Within r2SCAN+rVV10, the neutral point defect Rh<sub>Mg</sub> (site 2 of 2) in FeGeMg<sub>2</sub>Rh<sub>4</sub> in P4/mmm (32-atom supercell, elemental reference states) is found to have a formation energy of 1.96 eV.
AlO<sub>4</sub>W in C2/m was studied in DFT-LDA (remark: doubtful: it includes the strain energy of another functional's geometry), where its formation energy equals -2.88 eV/atom.
Within GGA-PBEsol, the HfMoN<sub>2</sub> (100) surface in Pnma (t<sub>film</sub> = 5.4 Å) is found to have a work function of 4.57 eV.
Within r2SCAN+D4, the Cd<sub>2</sub>S<sub>3</sub>Zn (010) surface in Pmn2<sub>1</sub> (t<sub>film</sub> = 12.1 Å) is found to have a computed smallest direct gap of 2.095 eV.
Ag<sub>2</sub>CdGeSe<sub>3</sub>Te in Cm was studied in r2SCAN meta-GGA, where its computed gap between filled and empty levels equals 0.172 eV.
Within GGA-PBEsol, the S<sub>6</sub>Sn<sub>5</sub> (010) surface in C2/m (t<sub>film</sub> = 11.2 Å) is found to have a surface energy of 0.48 J/m2.
Within MVS, the neutral point defect V<sub>La</sub> in La<sub>4</sub>Pt in I4/m (calculated in a cell of 25 atoms) is found to have a density of states within about 0.4 eV of the Fermi level of 1.222 states/eV per atom.
Within HISS, the CaLa<sub>5</sub>Mg<sub>4</sub> (110) surface in P4/mmm (t<sub>film</sub> = 8.3 Å) is found to have a computed band gap of 0.00 eV.
The neutral point defect Ga<sub>i</sub> in Ga<sub>5</sub>PdSc<sub>3</sub> in P31m (27-atom supercell, elemental reference states) was studied in r2SCAN meta-GGA, where its formation energy equals 3.31 eV.
the wolframite-type gallium orthotantalate (010) surface in P2/c (t<sub>film</sub> = 11.2 Å) was studied in HISS+SOC, where its computed band gap equals 5.72 eV. In the lab, bulk GaTaO4 (P2/c) shows a band gap of 4.61 eV (powder, diffuse reflectance).
The (100) surface of LaPtAuSi2 in P4/nmm (6.5 Å film) was studied in r2SCAN meta-GGA, where its work function equals 4.03 eV.
Within r2SCAN+SOC, the (001) surface of PtAgO2 in P2/m (8.4 Å film) (remark: doubtful: it includes the strain energy of another functional's geometry) is found to have a surface energy of 0.62 J/m2.
A neutral Sr vacancy (site 2 of 2) in Sr2IrNi in R3m (28-atom cell) was studied in r2SCAN meta-GGA, where its spin polarisation near the Fermi level equals -31.31 % and its largest spin moment on one atom equals 0.384 μB.
The (110) surface of HfTaW2Si2 in Fmm2 (4.4 Å film) was studied in HSE06 hybrid DFT, where its computed band gap equals 0.00 eV.
A (001)-oriented film of GeNb (thickness ~10 Å, Ta replacing the outermost Nb atoms) was studied in HSE06 hybrid DFT, where its computed band gap equals 0.00 eV.
Within r2SCAN meta-GGA, Ba<sub>2</sub>OSnSr in P4/mmm is found to have a volume of 31.0 Å³/atom.
Within HSE06 hybrid DFT, TbAl2 in Fd-3m (remark: doubtful: the cells may be in different spin or electronic states, so their differences needn't come from the stated change) is found to have a density of states within about 0.4 eV of the Fermi level of 1.196 states/eV per atom, a spin polarisation near the Fermi level of -72.99 % and a largest spin moment on one atom of 6.559 μB.
HgMgPb<sub>2</sub>Se<sub>4</sub> in I-42m was studied in PET-OMat-S (machine-learned potential), where its highest zone-centre vibration of the computed cell equals 236.7 cm⁻¹.
Within rev-vdW-DF2, CrS<sub>8</sub>Sb<sub>3</sub> in R-3m is found to have a formation energy of -0.40 eV/atom.
The point defect Au<sub>Mg</sub> in cubic magnesium dioxide (1/16 substitution) was studied in optB86b-vdW (remark: doubtful: it includes the strain energy of another functional's geometry), where its substitution energy equals 7.90 eV.
the sodium trifluorocuprate (100) surface in Pnma (t<sub>film</sub> = 8.3 Å) was studied in HSE06 hybrid DFT, where its electron affinity equals 4.19 eV.
The neutral point defect S<sub>Te</sub> in Hf<sub>3</sub>S<sub>8</sub>Te<sub>2</sub>Zr<sub>2</sub> in P-3m1 (calculated in a cell of 45 atoms) was studied in rVV10, where its density of states within about 0.4 eV of the Fermi level equals 0.235 states/eV per atom.
Within MS-B86bl, the Au<sub>4</sub>InSb<sub>2</sub>Sn (100) surface in I4/mmm (t<sub>film</sub> = 11.3 Å) (remark: doubtful) is found to have a density of states within about 0.2 eV of the Fermi level of 0.437 states/eV per atom.
Within HSE06 hybrid DFT, the point defect Hg<sub>In</sub> (site 2 of 2) in Cl<sub>3</sub>InK in R-3 (1/8 substitution) is found to have a computed widest gap near the Fermi level of 2.155 eV and a computed gap between filled and empty levels of 0.000 eV.